First-principles data

When AlNbC (R3m, rhombohedral) is calculated with GGA-PBEsol, the room-temperature resistivity is 16.8 μΩ cm.
When CuAu-I Ga0.5Al0.5As (+0.8% [001] uniaxial strain) is calculated with AM05, the harmonic average of the effective mass of holes over crystal directions is 0.151 m_e, the E(ε) − E(0) is 0.317 meV per atom and the stress along the uniaxial loading direction (positive for tension) is 0.613 GPa.
When Heusler YPd2Pb is calculated with PET-OMAD-S (machine-learned potential) (remark: without LO-TO splitting), the maximum zone-center phonon frequency (no LO-TO splitting) is 150 cm^-1.
We ran r²SCAN on CaSTe4 (Cmcm, orthorhombic) and found that its E_f is -0.42 eV per atom.
We ran MACE-MPA-0+D3(BJ) (machine-learned potential) on GaBNP (P3m1, trigonal) (+2.4% (0001) biaxial strain) and found that its E(ε) − E(0) is 10.44 meV per atom and its mean in-plane normal stress in the tension-positive convention is 5.738 GPa.
We ran MACE-MPA-0 (machine-learned potential) on B3 AlSb and found that its atomic volume is 29.9 Å³ per atom. As measured, it has a volume of 28.86 Å³/atom (diffraction).
We ran PET-OMAD-S (machine-learned potential) on Ni3Si (Pm-3m) (remark: without LO-TO splitting) and found that its maximum zone-center phonon frequency (no LO-TO splitting) is 339 cm^-1.
When wurtzite ZnS (-2% (0001) biaxial strain) is calculated with CHGNet 0.3.0 (machine-learned potential), the atomic volume is 19.8 Å³ per atom. When unstrained ZnS (P63mc) is measured, the volume is 19.81 Å³/atom (diffraction).
We ran optB88-vdW on ordered Ge0.5Si0.5C (R3m, rhombohedral) (+3% (0001) biaxial strain, out-of-plane dimension fixed) and found that its E(ε) − E(0) is 29.00 meV per atom and its mean in-plane normal stress in the tension-positive convention is 12.10 GPa.
We ran GGA-PBEsol on WMoGe2Si2 (P4/mmm) and found that its lowest zone-centre optic mode frequency (negative when imaginary) is 135.8 cm^-1, its basal-plane resistivity due to electron-phonon scattering at 300 K is 21.71 μΩ cm, its c-axis resistivity due to electron-phonon scattering at 300 K is 12.66 μΩ cm, its electron-phonon coupling strength λ is 0.113 and its electron MFP at 300 K is 27.57 nm.
We ran PET-OMAD-S (machine-learned potential) on NbZr2CN2 (P3m1, trigonal) and found that its atomic volume is 11.6 Å³ per atom.
When BaF2 (Fm-3m, cubic) (using the PbF2 cell parameters) is calculated with HSE06@PBE, the calculated Eg^dir is 9.639 eV. In experiments on unstrained BaF2 (Fm-3m), the smallest direct gap is 11.0 eV (far-UV reflectance).
We ran GGA-PBEsol on tetragonal BaMoO4 and found that its lattice parameter along the a axis is 5.576 Å, its lattice constant c is 12.61 Å, its crystal density is 5.036 g/cm^3, its mean nearest-neighbour (NN) spacing is 1.932 Å, its minimum distance from Mo to its nearest neighbors is 1.776 Å and its maximum distance from Mo to its first-shell neighbors is 1.776 Å. When it is measured, a = 5.58, c = 12.82 Å (tetragonal) and the density is 4.975 g/cm³ (298 K).
We ran PET-OMAD-S (machine-learned potential) on L10 PtZn (at 7.5 GPa) and found that its B0 is 226 GPa.
When diamond (C) (-1% (001) biaxial strain) is calculated with GFN1-xTB (tight binding), the calculated band-gap energy is 5.93 eV. Experiment gives unstrained C (diamond, Fd-3m) a band gap of 5.45 eV (298 K).
We ran DFT-LDA on NbVC (P3m1, trigonal) and found that its mean density of states in a window of roughly ±0.2 eV centred on EF is 0.621 states/eV per atom and its mean Fermi velocity ⟨vF⟩ is 2.343 10⁵ m/s.
We ran GGA-PBEsol on Sc3Rh2Au (P-3m1, trigonal) and found that its atomic volume is 17.2 Å³ per atom.
When NbIr3 (Pm-3m) is calculated with r²SCAN, the mean density of states in a window of roughly ±0.2 eV centred on EF is 0.353 states/eV per atom and the mean Fermi velocity ⟨vF⟩ is 6.445 10⁵ m/s.
When GaAl2P3 (I-4m2, tetragonal) (+0.8% [001] uniaxial strain) is calculated with GGA-PBEsol, the lowest zone-centre optic mode frequency (negative when imaginary) is 106.4 cm^-1, the direction-averaged lattice contribution to the thermal conductivity at 300 K is 38.57 W/mK, the 300 K lattice thermal conductivity (LTC) transverse to the c axis is 42.98 W/mK and the κl,avg (300 K, no isotope scattering) is 39.36 W/mK.
We ran RPBE on W2Ag (P-3m1) (remark: doubtful: it includes the strain energy of another functional's geometry) and found that its E_f is 0.62 eV per atom.
When hexagonal ReB2 (at 12 GPa) is calculated with GGA-PBEsol, the atomic volume is 8.7 Å³ per atom. As measured, ReB2 (P63/mmc) at ambient pressure has a volume of 9.08 Å³/atom (diffraction).
We ran HSE06@PBE on K3BrO (Pm-3m) and found that its calculated Eg^dir is 2.437 eV.
We ran r²SCAN+rVV10 on α-B (-3% (0001) biaxial strain) (remark: doubtful) and found that its electron effective mass m* is 0.93 m_e. In the lab, unstrained B (β-rhombohedral, R-3m) shows an electron mass of 4.5 m_e.
We ran DFT-LDA on LaZn (Pm-3m) and found that its mean density of states in a window of roughly ±0.2 eV centred on EF is 0.987 states/eV per atom and its mean Fermi velocity ⟨vF⟩ is 4.475 10⁵ m/s.
When GaAl2As3 (I-4m2) is calculated with RPBE, the electron effective mass m* is 0.10 m_e.
When Cu (Fm-3m) (+1.6% biaxial strain in the (001) plane) is calculated with GGA-PBEsol (remark: doubtful), the E(ε) − E(0) is 1.654 meV per atom.
We ran PBEsol on HSE06 bands + SOC on rock-salt BaTe (+1% (110) biaxial strain) and found that its mean mobility of electrons over crystal directions at 300 K is 53.85 cm²/(V s), its average electron mobility in the strained plane at 300 K is 53.37 cm²/(V s) and its electron mobility μe normal to the strain plane at 300 K is 54.80 cm²/(V s).
When stishovite (SiO2) (+1% [100] uniaxial strain) is calculated with B3LYP, the calculated Eg^dir is 7.908 eV. Measurements on unstrained SiO2 (P42/mnm) find an optical gap of 8.75 eV (single crystal, 290 K, optical absorption threshold).
We ran GGA-PBEsol on hcp Re (P63/mmc) (at 5 GPa) (remark: doubtful) and found that its mean Fermi velocity ⟨vF⟩ is 5.253 10⁵ m/s.
When cubic BAs (F-43m) (+3% biaxial strain in the (001) plane) is calculated with GGA-PBEsol, the electron effective mass m* is 0.30 m_e.
We ran vdW-DF-C09 on Pt2Al3 (P-3m1, trigonal) (+3% (0001) biaxial strain) and found that its atomic volume is 16.9 Å³ per atom.
We ran GGA-PBE on PtS (P42/mmc, tetragonal) (+0.5% [001] uniaxial strain) and found that its atomic volume is 19.1 Å³ per atom. When unstrained PtS (P42/mmc) is measured, the volume is 18.36 Å³/atom (diffraction).